Compound & Symmetry & System & Method & Remark & Result & experiment \\
\hline
ordered Ba$_{0.5}$Ca$_{0.5}$Ge$_{2}$S$_{5}$ & P1, No. 1 & - & DFT (PBEsol) & - & bulk elastic modulus 41 GPa & - \\
Hf3TiRh2 & P4mm & - & MS-B86bl & - & ΔE$_{f}$ -0.6 eV atom⁻¹ & - \\
Sr-Cu-Al compound SrCu$_{2}$Al$_{9}$ & P6/mmm, No. 191 & - & DFT (r2SCAN) & - & calculated band gap 0.0 eV & - \\
SiO$_{2}$ (silica) & Ima2, No. 46 & - & DFT (r2SCAN) & - & atomic volume 18 Å³ per atom & SiO2 (P3121): volume = 12.62 Å³/atom (diffraction) \\
Ca-Al-Ag compound CaAlAg$_{4}$ & F-43m, No. 216 & - & rSCAN & - & ΔE$_{f}$ -0.1 eV atom⁻¹ & - \\
Mo-Rh-Cu compound Mo$_{2}$RhCu & Pmmm, No. 47 & - & PET-OMAD-S (machine-learned potential) & - & atomic volume 14 Å³ per atom & - \\
ordered Cd$_{0.25}$Zn$_{0.75}$Te & P-4m2, No. 115 & - & MACE-MPA-0 (machine-learned potential) & - & atomic volume 31 Å³ per atom & - \\
Ni$_{3}$Ge (nickel germanide) & P6$_{3}$/mmc, No. 194 & +1.2% uniaxial strain along [1-100] & PET-OMat-S (machine-learned potential) & - & strain energy per atom 1.042 meV per atom; axial stress under uniaxial loading (tensile positive) 2.452 GPa & - \\
Sr-Ca-La-Rh compound SrCa$_{2}$LaRh & P4/mmm, No. 123 & - & DFT-LDA & - & density of states within about 0.2 eV of the Fermi energy 0.840 states/eV per atom & - \\
Ta-Nb-Mn compound TaNb$_{2}$Mn & Immm, No. 71 & - & DFT-LDA & - & atomic volume 16 Å³ per atom & - \\
Ba$_{2}$OsBiO$_{6}$ (barium osmium bismuth oxide) & R-3, No. 148 & - & vdW-DF2 & not the ground state & average electron effective mass 0.49 m_e & - \\
Ca2CuAl7 & P4mm & - & PET-OMAD-S (machine-learned potential) & without LO-TO splitting & maximum zone-center phonon frequency (no LO-TO splitting) 383 1/cm & - \\